Computed values

crystal; space group; system; theory; remark; result; measured
Sn3 Zr5; P6_3/mcm; -; r2SCANh; -; volume 22.6 Å3/atom; -
Ba1 F4 Mn1; Cmc2_1; -; PBEsol, Reuss's bound at 300 K, on the crystal relaxed again in that; -; bulk modulus B_0 52 GPa; -
CePt; Cmcm; -; PBE+D3; -; "cell length a 3.794 angstrom; b-axis length 10.955 angstrom; unit cell dimension c 4.377 angstrom"; a = 3.884, b = 10.845, c = 4.516 Å (diffraction, on the paper's own axes)
cubic BaTiO3; Pm-3m; -; r2SCAN0; -; "rigidity modulus μ of the isotropic aggregate 130 GPa; isotropic Young's modulus 319 GPa; ν (polycrystalline) 0.231; c11 341 GPa; c12 126 GPa; c13 126 GPa"; "Young's modulus = 120 GPa (cubic, ceramic, above Tc), C11 = 214 GPa (cubic), C12 = 140 GPa (cubic); BaTiO3 (P4mm): shear modulus = 38 GPa (ceramic, 298 K, about 99% dense, ultrasonic), Poisson's ratio = 0.3 (ceramic, poled, 5.55 g/cm3)"
As1 I3; R-3; -; PBE0; -; ΔH_f -0.22 eV atom⁻¹; formation enthalpy = -58.2 kJ/mol, or -0.151 eV/atom (D0_5, trigonal, 298 K)
I5 La1 O16 V1; P2_1/c; -; r2SCANh; -; volume 15.4 Å3/atom; volume = 15.52 Å³/atom (293 K, diffraction)
anosovite-type Ta3N5; -; -; PBEsol; -; calculated bandgap energy 1.14 eV; -
tetragonal ZnF2; -; -; HSE06+D3; without LO-TO splitting; top zone-centre optical mode 527 1/cm; highest zone-centre phonon = 522 cm⁻¹ (polarized Raman scattering at room temperature)
α-BeSO4; -; -; LAK; -; volume 11.5 Å3/atom; volume = 11.59 Å³/atom (diffraction)
Bi1 Mn1 O3; C2/c; -; optB86b-vdW; the same as without the splitting, since it is a metal in optB86b-vdW; ω_max(Γ) with LO-TO splitting 523 1/cm; -
B4 C1; Cm; -; revPBE+D3; of the electrons alone, at long wavelengths; "optical index n 2.66; birefringence 0.0373"; B4 C1 (R-3m): refractive index = 3.19 (at 18500 nm)
α-Ti; P63/mmc; -; vdW-DF3-opt2; -; "c33 194 GPa; c44 41.1 GPa; c66 48.3 GPa"; C33 = 183 GPa (hcp, single crystal, 298 K), C44 = 46.7 GPa (hcp), C66 = 35.2 GPa (hexagonal, single crystal, 298 K)
K2CrO4; Pnma; -; r2SCAN0; -; ΔH_f -1.89 eV atom⁻¹; formation enthalpy = -1403.7 kJ/mol (298 K)
beryllonite (NaBePO4); P21/c; -; LDA; -; static dielectric constant κ 6.5; -
AgBiP2S6; P-1; on the r2SCAN+rVV10 structure; LC-ωPBE; -; calculated direct band gap 6.65 eV; band gap = 1.7 eV (powder, 295 K, diffuse reflectance)
baghdadite (Ca3ZrSi2O9); -; -; BLYP; -; static dielectric constant κ 13.2; static permittivity = 10.6 (ceramic, at microwave frequency)
rock-salt GdN; -; -; rev-vdW-DF2; -; spin moment of gadolinium 6.86 μ_B; GdN (Fm-3m): ordered moment = 7 μB (film, 79.4 nm, for Gd, SQUID saturation magnetisation)
rhodochrosite (MnCO3); R-3c; -; r2SCAN0; -; spin moment of manganese 4.34 μ_B; ordered moment = 5 μB (calcite, for Mn)
rock-salt YSb; -; -; B3LYP; -; volume 30.9 Å3/atom; volume = 29.28 Å³/atom (diffraction)
rock-salt RbI; Fm-3m; -; AM05; -; cell length a 7.452 angstrom; a = 7.33 Å (rock salt, 298 K)
Ir1 Nb1; P4/mmm; -; r2SCAN; -; "rigidity modulus μ of the isotropic aggregate 109 GPa; isotropic Young's modulus 290 GPa; ν (polycrystalline) 0.325; c11 452 GPa; c12 153 GPa; c13 202 GPa"; Young's modulus = 268 GPa (L1_0)
Hg3 S4 Tl2; C2/c; -; r2SCAN, corrected for spin-orbit coupling; -; calculated direct band gap 2.02 eV; -
Cl1 Cr1 O1; Pmmn; -; optB86b-vdW; -; spin moment of chromium 2.35 μ_B; -
C16 Zr2Ni; I4/mcm; -; PBE; -; volume 18.4 Å3/atom; volume = 18.32 Å³/atom (diffraction)